* La3BC2N (space group Cmcm, orthorhombic): PBEsol energy of formation -0.61 eV per atom
* Zr3Co39Ga38 (space group P4/m): r²SCAN energy of formation -0.19 eV per atom
* Zr3WRe5 (space group R-3m): r²SCAN energy of formation -0.36 eV per atom
* KOH (space group P21/c): derived from HSE06, and from the study of self-trapping (r2SCAN, with the carrier's self-interaction removed), with any spin-orbit correction computed band gap, with any spin-orbit shift, less the depth of the self-trapped hole's level 2.36 eV
* CdI2-type cobalt(IV) oxide: r2SCAN+U+rVV10 shear modulus 44 GPa, Young's modulus 111 GPa
* Co2NbGe (space group Fm-3m, cubic): r²SCAN volume 13.1 Å³ per atom
* PdAu6Cd (space group I4/mmm, tetragonal), (114) surface: r²SCAN work function 4.96 eV
* Ga5V4O16(PO4)·H2O (space group P1, triclinic): r²SCAN bulk modulus 13 GPa
* CsZr6GaSi9Te2 (space group Pmm2, orthorhombic): r2SCAN+rVV10 volume 19.8 Å³ per atom
* NaYMgMoO6 (space group Pc, monoclinic): r²SCAN bulk modulus 144 GPa
* SrMg3Hf4O12 (space group R3, rhombohedral): r²SCAN density 7.34 g/cm³, energy above competing phases 81 meV/atom, cohesive energy 6.76 eV/atom
* Zn2Be3Ge2Si3N10 (space group Pmc2_1, orthorhombic), carriers: electrons: HSE06 least vertical distance from the electrons' band to the next, near its edge, in HSE06 0.18 eV, least vertical distance from the electrons' band to the next, near its edge, in HSE06, up to 5 eV 0.18 eV
* AlSeI (space group Pnma, orthorhombic): HSE06 computed band gap 2.56 eV
* Nb2FeAl3 (space group P6_3/mmc, hexagonal): r²SCAN mean energy of a set of vacancies 2.43 eV
* Ga2Al4O9 (space group P-3c1, trigonal): r²SCAN hole self-trapping energy 0.82 eV, depth of the self-trapped hole's level 2.33 eV
* PbLa31O32Se8S16 (space group Pmm2, orthorhombic): r²SCAN density 5.67 g/cm³, energy above competing phases 24 meV/atom, cohesive energy 6.28 eV/atom
* Hf2TaPbB4 (space group Immm, orthorhombic), (001) surface: r²SCAN work function 4.39 eV
* SnGe2O6 (space group P4_2/mnm, tetragonal), (101) surface: r²SCAN ionization potential 8.20 eV
* lutetium sesquitelluride (Lu2Te3) (space group Fddd, orthorhombic): HSE06 computed least direct gap 1.16 eV, computed band gap with spin-orbit coupling 0.80 eV
* PbO (space group C2/c): HSE06 net moment 0.00 μB per atom
* AsSe2 (space group C2/m): r2SCAN+rVV10 energy of formation -0.04 eV per atom
* Sm3Hf(HO2)(SeO4)4(OH)4·3H2O (space group P1): r2SCAN+rVV10 (remark: 4f moments left out) net moment 0.00 μB per atom
* K7Na8MoC16 (space group Pm): r²SCAN density 2.01 g/cm³, cohesive energy 4.21 eV/atom
* Sc2Ga5RhO12 (space group P-1, triclinic), carriers: electrons: HSE06 electron mass in HSE06, in the lightest direction 0.59 mₑ, assured density-of-states mass of the electrons in HSE06 1.79 mₑ, complexity factor of the electrons in HSE06 2.1, assured complexity factor of the electrons in HSE06 2.1, least vertical distance from the electrons' band to the next, near its edge, in HSE06 0.27 eV, least vertical distance from the electrons' band to the next, near its edge, in HSE06, up to 5 eV 0.27 eV
* GdNi4Si (space group Cmmm, orthorhombic): PBEsol (remark: the magnetic order is undecided) net moment 0.00 μB per atom [expt.: saturation moment per atom 1.2 μB (powder, 5 K, magnetisation in 50 kOe)]
* IrTaO4 (space group Fdd2, orthorhombic): HSE06 computed band gap 2.31 eV
* Sc2Al2Si2C5 (space group R-3m, rhombohedral): r²SCAN shear modulus 142 GPa, Young's modulus 337 GPa
* BaLuHO2 (space group P3_1, trigonal): r²SCAN energy of formation -2.67 eV per atom
* Ta2Nb3Te4 (space group C2/m, monoclinic), (101) surface: r²SCAN surface energy 0.32 J/m²
* Ac3IrC4 (space group C2/m, monoclinic), (20-1) surface: r2SCAN+rVV10 work function 3.16 eV
* Bi4FeGa3O12 (space group R3c): r2SCAN+U (remark: the magnetic order is undecided) largest atomic moment 3.95 μB, magnetisation 0.00 T, lead of parallel spins over the best other order 0.0 meV per magnetic atom
* ZrMoN2 (space group Pnma, orthorhombic): r²SCAN density 8.11 g/cm³, energy above competing phases -34 meV/atom, cohesive energy 6.51 eV/atom, states at Fermi level 0.29 per eV per atom